Simulation summary

Task: estimate the r2SCAN result for zinc selenide in R3m.
Answer: length of lattice vector a 4.003 Å, c lattice constant 39.34 Å, density 5.271 g/cm^3 and avg. NN distance r$_{NN}$ 2.453 Å
Experimentally, ZnSe (F-43m) has a density of 5.27 g/cm³ (Irtran 4).

Task: estimate the LDA result for In$_4$AuPd in P4/mmm (remark: doubtful: it includes the strain energy of another functional's geometry).
Answer: formation energy from the elements -0.34 eV/atom

Task: estimate the HSE06 result for Ag2GeSiTe4 in Fmm2.
Answer: formation energy from the elements -0.09 eV/atom

Q: What does LDA (VWN) give for Ga$_3$ZnPt$_4$Y$_2$ in P-4m2?
A: The density of states N(E) averaged over approximately E$_F$ ± 0.2 eV is 0.440 states/eV per atom.

Q: What does PET-OMat-S (machine-learned potential) give for Fe$_2$TiSr$_3$O$_9$ in P4/mmm?
A: The Hill shear modulus is 91.40 GPa, the Hill-averaged Young's modulus is 224.4 GPa, the C$_{11}$ is 258.0 GPa, the C$_{12}$ is 80.09 GPa, the C$_{13}$ is 78.69 GPa and the C$_{33}$ is 245.6 GPa.

Task: estimate the r2SCAN result for Au$_3$AgPd$_4$V$_4$ in C2 (+0.5% (001) biaxial strain) (remark: doubtful).
Answer: volume per atom 15.4 Å³ per atom

Task: estimate the r2SCAN+D3(BJ) result for COTe in R3m.
Answer: computed min. direct gap 3.342 eV

Q: What does r2SCAN+rVV10 give for Co3RuNi4Si4 in P-1 (remark: doubtful: it includes the strain energy of another functional's geometry)?
A: The total energy with respect to the Pm-ordered phase is 32.17 meV/atom.

Q: What does Hartree-Fock give for SnGa$_4$Sb$_2$Te in Fmm2 (+2.4% biaxial strain in (001), no Poisson relaxation)?
A: The strain energy is 12.87 meV/atom and the direction-averaged in-plane stress σ$_{ip}$ (positive for tension) is 2.609 GPa.

Task: estimate the GW (G₀W₀@PBE) result for sodium octafluorotantalate in C2/c (external pressure of 2 GPa).
Answer: computed min. direct gap 9.283 eV

Task: estimate the PBEsol result for stannite-type SnHgCu$_2$S$_4$ (external pressure of 4 GPa).
Answer: computed electronic band gap 0.00 eV
When SnHgCu2S4 (I-42m) at ambient pressure is measured, the band gap is 0.83 eV (powder, UV/Vis/NIR diffuse reflectance).

Q: What does optB88-vdW give for MoTiGe$_2$Si$_2$ in F222?
A: The formation energy from the elements is -0.19 eV/atom.

Q: What does vdW-DF2 give for ZnPdIrCa$_2$ in Imm2?
A: The computed electronic band gap is 0.00 eV.

Task: estimate the PBEsol result for BaCuAg2In in I4mm (-1.5% uniaxial strain along [001]).
Answer: density of states N(E) averaged over approximately E$_F$ ± 0.2 eV 0.431 states/eV per atom, strain energy 0.526 meV/atom and uniaxial stress (tension positive) -0.567 GPa

Q: What does r2SCAN give for Al$_5$N$_3$PAs in R3m?
A: The formation energy from the elements is -0.87 eV/atom.

Task: estimate the vdW-DF2 result for Ga$_4$NAs$_2$Bi in R3m (remark: doubtful: it includes the strain energy of another functional's geometry).
Answer: formation energy from the elements 0.09 eV/atom

Task: estimate the PBEsol result for UMn2Ge2 in I4/mmm.
Answer: length of lattice vector a 3.857 Å, c lattice constant 10.63 Å, density 10.35 g/cm^3 and avg. NN distance r$_{NN}$ 2.512 Å
Experiment gives it a = 3.989, c = 10.76 Å (diffraction).

Q: What does HSE06+D3(BJ) give for ordered Hf$_{0.5}$Ti$_{0.5}$Se$_2$ in Cm (remark: doubtful: it includes the strain energy of another functional's geometry)?
A: The total energy with respect to the C2/m-ordered phase is 1.023 meV/atom.

Q: What does SevenNet-l3i5 (machine-learned potential) give for InPd$_2$Mn in Fm-3m (+3% (001) biaxial strain)?
A: The volume per atom is 16.5 Å³ per atom.

Task: estimate the PBEsol result for Co$_2$Ba$_3$O$_6$ in I4/mmm.
Answer: spin polarisation of the electronic states near the Fermi level -62.24 % and maximum spin magnetic moment on a single atom 2.235 μB

Task: estimate the LDA result for BiBaPS$_4$ in C2/m.
Answer: computed electronic band gap 0.00 eV

Task: estimate the PET-OMat-S (machine-learned potential) result for FeCrB$_4$ in P6/mmm (remark: without LO-TO splitting).
Answer: ω$_{max}$(Γ) 880 cm-1

Task: estimate the LDA result for SnMn$_2$Se$_4$ in I-42m (using the Mn$_2$GeSe$_4$ cell parameters).
Answer: magnetic moment 0.00 μB/atom

Task: estimate the SevenNet-0 (machine-learned potential) result for FeLaBaSbO$_6$ in Cm.
Answer: volume per atom 13.9 Å³ per atom